Calculated properties

In7Te10 [R32, no. 155], (11-20) biaxial strain, ε = -2.4%; GGA-PBEsol; calculated lowest direct bandgap: 0.827 eV
CrHfCN [P4/mmm, no. 123]; r²SCAN; electronic DOS in a window of about ±0.2 eV centered on the Fermi energy: 0.234 states/eV per atom; average Fermi velocity: 5.959 10⁵ m/s; DOS spin polarization near EF: 43.17 %; largest on-site spin moment: 2.723 Bohr magnetons
SrPt2BiP [I4mm, no. 107]; PET-OMat-S (machine-learned potential); volume: 23 A^3/atom
VAl5 [R-3c], -1% biaxial strain in the (0001) plane; GGA-PBEsol; electronic DOS in a window of about ±0.4 eV centered on the Fermi energy: 0.397 states/eV per atom
ScBAs2 [P3m1, no. 156]; GGA-PBEsol; D_calc: 4.782 g cm⁻³; nearest-neighbor distance averaged over all atoms: 2.211 Å; unit cell dimension a: 3.309 Å; unit-cell edge length c: 7.528 Å; mean first-shell distance at the As site: 2.050 Å
antifluorite rubidium sulfide, biaxially strained by -3% in the (001) plane, cell otherwise fixed; GGA-PBE (remark: without LO-TO splitting); highest phonon wavenumber at q = 0 (without LO–TO splitting): 157 cm-1
GeSi2O6 [C222, no. 21], (001) biaxial strain, ε = +1.6%; rigid-ion Morse (force field); E(ε) − E(0): 3.062 meV per atom; average in-plane stress (tensile positive): 2.048 GPa
Sn6O [P-31c]; GGA-PBE; lowest Γ-point phonon frequency excluding acoustic modes (imaginary reported as negative): -108.5 cm-1
sodium thioarsenite [R3c, no. 161]; GGA-PBEsol; calculated lowest direct bandgap: 2.289 eV
Pt2Ni2Ga3Al3 [Pm, no. 6]; GGA-PBE; d_min(Ni–first shell): 2.449 Å; maximum first-shell Ni–neighbour separation r_max: 2.879 Å
GeTi2O6 [C222]; GGA-PBEsol (remark: doubtful); electron effective mass m*: 1.56 m₀
magnesium diselenite [C2/c, no. 15], uniaxial [001] strain of +2.4%, laterally clamped; GGA-PBEsol; E(ε) − E(0): 0.757 meV per atom; σ (uniaxial, tension positive): 1.141 GPa
Si3C [P3m1], at 6 GPa; r²SCAN; electronic DOS in a window of about ±0.4 eV centered on the Fermi energy: 0.265 states/eV per atom
CoNi2CuAl4 [Pmmm, no. 47], uniaxial [001] strain of +1.5%; GGA-PBEsol; electronic DOS in a window of about ±0.2 eV centered on the Fermi energy: 0.472 states/eV per atom
Cd4SSe2Te [Pmm2], -1% uniaxial strain along [010]; HSE; calculated lowest direct bandgap: 1.113 eV
Pb2ZrGeO6 [Amm2, no. 38], constrained to the Pb2ZrSnO6 lattice; MS2; calculated lowest direct bandgap: 1.816 eV
FePd2PtNi4 [P4mm, no. 99]; EAM (force field); lowest Γ-point phonon frequency excluding acoustic modes (imaginary reported as negative): 105.9 cm-1
W5Ni4Sb4 [I4/m, no. 87]; GGA-PBE; volume: 17 A^3/atom
In2AsBi [P-4m2]; r²SCAN; unit cell dimension a: 5.697 Å; unit-cell edge length c: 3.263 Å; D_calc: 8.052 g cm⁻³; nearest-neighbor distance averaged over all atoms: 2.934 Å
HfZrTiN3 [P3m1, no. 156], (0001) biaxial strain, ε = +1.2%; PET-MAD-S 1.6 (machine-learned potential); volume: 11 A^3/atom
Pb2ZrTiS6 [Amm2, no. 38]; rSCAN; electron effective mass m*: 0.50 m₀
Cd3S2Se [Cm], -1.5% biaxial strain in the (100) plane; Stillinger-Weber (force field); volume: 25 A^3/atom
double perovskite Ba2NiMoO6 [Fm-3m, no. 225]; LAK; volume: 14 A^3/atom; vs experimental value: volume = 13.03 Å³/atom (diffraction)
Zn2SSe [P-4m2, no. 115], uniaxial [001] strain of +1.2%; PET-OMat-S (machine-learned potential); E(ε) − E(0): 0.499 meV per atom; σ (uniaxial, tension positive): 0.623 GPa
Cd2AsCl [R3m]; PBE+D3(BJ); volume: 29 A^3/atom
trinickel silicide [Pm-3m, no. 221], constrained to the Ni3Ge lattice; revTPSS; average Fermi velocity: 1.634 10⁵ m/s; largest on-site spin moment: 0.000 Bohr magnetons
Cd2SeTe [R3m, no. 160], (0001) biaxial strain, ε = -2%; PET-MAD-S 1.6+D3(BJ) (machine-learned potential) (remark: without LO-TO splitting); highest phonon wavenumber at q = 0 (without LO–TO splitting): 181 cm-1
cooperite (platinum(II) sulfide), [110]–[001] shear strain: +5.4%; LDA; lowest Γ-point phonon frequency excluding acoustic modes (imaginary reported as negative): 107.7 cm-1
K5Mn2FeO6 [I-42d, no. 122]; PBE+U; calculated gap between occupied and unoccupied bands at the sampled k-points (may overestimate the band gap, reported as 0 below 0.1 eV): 1.02 eV
SiSn [P3m1, no. 156], (11-20) biaxial strain, ε = -2%; LAK; electronic DOS in a window of about ±0.2 eV centered on the Fermi energy: 0.120 states/eV per atom
BiSbSe3, two-dimensional (2D) nanosheet; r²SCAN; calculated E_gap: 0.9 eV
BaHgGeSe4 [Ama2, no. 40], [001]–[010] shear strain: +5.4%; r²SCAN; calculated E_gap: 1.6 eV; vs experimental value: unstrained BaHgGeSe4 (Ama2): band gap = 2.49 eV (powder)